DFT results

We ran DFT-HSE06 on TaSi$_{3}$CGe$_{3}$ [Pmm2] and found that its calculated energy band gap is 0.00 eV.
We ran HSE12s on Hf$_{2}$SnN [R3m] and found that its calculated energy band gap is 0.00 eV.
When Sn$_{2}$Si$_{2}$CGe$_{3}$ [Amm2] (at 2 GPa) is calculated with HSE12, the calculated energy band gap is 0.00 eV.
We ran PBEsol+DMFT on Nb$_{2}$Cr$_{3}$Mo [R$\bar{3}$m] and found that its calculated energy band gap is 0.00 eV.
We ran DFT-HSE06 on MgTiPdIn [F-43m] (on the lattice of MgScPdIn) and found that its calculated energy band gap is 0.00 eV.
When ScPdAg [Cmcm] (+3% shear strain between [010] and [100]) is calculated with HSE12s, the calculated energy band gap is 0.00 eV.
We ran mBEEF on ScPtNiCu [Pmmm] and found that its calculated energy band gap is 0.00 eV.
Experimentally, Mg0.5Zn0.5O (alloy) has a band gap of 4.5 eV (film, metastable solid solution). When MgZnO$_{2}$ [P3m1] (+2% biaxial strain in the (0001) plane) is calculated with SCAN, the calculated energy band gap is 2.08 eV.
We ran DFT-PBEsol on Sr3SSe2 [P-3m1] (+1% uniaxial strain along [1-100]) and found that its calculated energy band gap is 2.06 eV.
When TiSeTe [P$\bar{3}$m1] (on the lattice of HfSeTe) is calculated with HSE06+D3(BJ), the calculated energy band gap is 0.00 eV.
When Ru$_{3}$Ni$_{2}$ [Cmmm] is calculated with DFT-r2SCAN, the calculated energy band gap is 0.00 eV.
We ran DFT-HSE06 on Rh$_{5}$Zn [P4/mmm] (+2.4% biaxial strain in the (001) plane) and found that its calculated energy band gap is 0.00 eV.
When LiCoBr4 [I-4] is calculated with DFT-HSE06 (remark: doubtful), the calculated energy band gap is 2.27 eV.
When C11b FeAl$_{2}$ is calculated with PBEsol+DMFT, the calculated energy band gap is 0.00 eV.
When Cd2Hg4TeS3Se2 [P1] is calculated with DFT-HSE06, the calculated energy band gap is 0.63 eV.
We ran DFT-PBEsol on MgCdZn$_{2}$TeSe$_{3}$ [Cm] and found that its calculated energy band gap is 1.12 eV.
We ran DFT-HSE06 on LiPr2Se3H [Immm] (remark: doubtful) and found that its calculated energy band gap is 0.97 eV.
When MgAl$_{2}$O$_{4}$ spinel [Fd$\bar{3}$m] (-1% uniaxial strain along [110]) is calculated with DFT-HSE06, the calculated energy band gap is 7.19 eV.
We ran r2SCAN+D3(BJ) on H$_{3}$OI [R3m] and found that its calculated energy band gap is 4.45 eV.
In the lab, SnS2 (4-layer polytype, P63mc) at ambient pressure shows a band gap of 2.22 eV (optical absorption). When 4H-SnS$_{2}$ [P6$_{3}$mc] (at 4.5 GPa) is calculated with r2SCAN0, the calculated energy band gap is 2.62 eV.
When SnSi$_{3}$ [Pmmn] (-3% uniaxial strain along [010]) is calculated with DFT-r2SCAN, the calculated energy band gap is 0.49 eV.
When Ba3Lu2O6 [I4/mmm] (on the lattice of Ba3In2O6) is calculated with DSH, the calculated energy band gap is 5.40 eV.
When Zr4Pt4PbGeSn2 [Cm] is calculated with DFT-HSE06, the calculated energy band gap is 1.28 eV.
When Ti2NbV2Fe [C2/m] is calculated with revTPSS, the calculated energy band gap is 0.00 eV.
When Sc$_{3}$AlN$_{4}$ [Pm$\bar{3}$m] is calculated with DFT-HSE06, the calculated energy band gap is 1.45 eV.
When Sn (α (gray tin), Fd-3m) is measured, the band gap is 0.0 eV (zero-gap). When lonsdaleite-type Sn is calculated with vdW-DF2, the calculated energy band gap is 0.00 eV.
We ran SCAN on Sc$_{2}$AuIn [P4/mmm] (at 0.5 GPa) and found that its calculated energy band gap is 0.00 eV.
We ran HISS on Ba$_{2}$GaAl [R3m] and found that its calculated energy band gap is 0.00 eV.
In experiments on unstrained SiC (6H), the band gap is 3.0 eV (approximate value). We ran DFT-r2SCAN on SiC [Imm2] (+2.25% biaxial strain in the (010) plane, other dimensions held) and found that its calculated energy band gap is 0.89 eV.
When Ca$_{2}$Mg$_{3}$La [P4/mmm] is calculated with WC, the calculated energy band gap is 0.00 eV.
We ran rVV10 on HRhS$_{2}$ [Pmn2$_{1}$] (-1% biaxial strain in the (010) plane) and found that its calculated energy band gap is 0.32 eV.
When gamma-TiCu [P4/nmm] (+3% biaxial strain in the (110) plane, other dimensions held) is calculated with DFT-HSE06, the calculated energy band gap is 0.00 eV.